formula, space group, case, measured, method, calculated maximum bandgap in the neighbourhood of the Fermi energy [eV], calculated energy gap between occupied and unoccupied states [eV]
cubic inverse perovskite Ca3SiO, -, "silicon-site tin, 1 in 7", "undoped Ca3SiO (Pnma): band gap = 0.87 eV (powder, diffuse reflectance)", HISS, 0.667, 0.667
Bi2 Cs1 Cu1 S4, "Cmcm, #63", -, -, HSE06 hybrid DFT, 1.246, 1.246
BaZrN2, I-42d, "C substituting for N, 6.25% C", "undoped BaZrN2 (P4/nmm): band gap = 1.97 eV (polycrystal, optical absorption edge)", DFT (PBEsol), 1.811, 0.000
InGa4AlSb6, Pm, -, -, TM, 0.259, 0.259